[r2SCAN meta-GGA] Ta5Cs3O14 in P31m: volume = 19.2 Å³/atom [experiment: Ta5Cs3O14 (Pbam): volume 16.36 Å³/atom (295 K, diffraction)]
[r2SCAN meta-GGA] Fe2VY in P4/mmm: volume = 16.4 Å³/atom
[r²SCAN+rVV10] AlSCl in Pca21: volume = 23.7 Å³/atom
[r²SCAN+rVV10] C14H10F6N6 in C2/c: volume = 9.7 Å³/atom
[r2SCAN meta-GGA] DyHoTm2N4 in P2/m: volume = 14.1 Å³/atom
[r2SCAN meta-GGA] Hg2P3Br in Pbcn: volume = 24.0 Å³/atom
[r²SCAN+rVV10] RbTaOI4 in C2: volume = 33.4 Å³/atom
[r²SCAN+U] CaNiCoO9P2 in Pm: volume = 11.7 Å³/atom
[r2SCAN meta-GGA] Pa2O4S in R-3m: volume = 13.7 Å³/atom
[r2SCAN meta-GGA] Ir2RuHf3 in Cmmm: volume = 17.2 Å³/atom
[r2SCAN meta-GGA] AgLi2NaS2 in Ibam: volume = 18.9 Å³/atom
[r²SCAN+rVV10] Nb6GdCl18 in R-3: volume = 25.1 Å³/atom
[r2SCAN meta-GGA] Rh2PdCdO6 in Cmmm: volume = 11.4 Å³/atom
[r2SCAN meta-GGA] Ni14RhCu in Amm2: volume = 10.9 Å³/atom
[r2SCAN meta-GGA] Zn8Mn in I4/mmm: volume = 14.1 Å³/atom
[r2SCAN meta-GGA] NbAl in P4/mmm: volume = 16.7 Å³/atom
[r²SCAN+U] CaCoO3 in P-1: volume = 11.3 Å³/atom
[r2SCAN meta-GGA] CrLa6O12 in R-3: volume = 15.6 Å³/atom
[r²SCAN+rVV10] BaSI in C2/m: volume = 35.7 Å³/atom
[r²SCAN+rVV10] Ag2HgPdCl6 in P-1: volume = 23.6 Å³/atom
[r²SCAN+rVV10] C10H13IO5S in P-1: volume = 10.3 Å³/atom
[r2SCAN meta-GGA] Cu2LaO4 in C2/c: volume = 12.0 Å³/atom
[r²SCAN+rVV10] CuSBr in P-3m1: volume = 20.0 Å³/atom
[r2SCAN meta-GGA] Au5Ag2Mg in I4/mmm: volume = 17.3 Å³/atom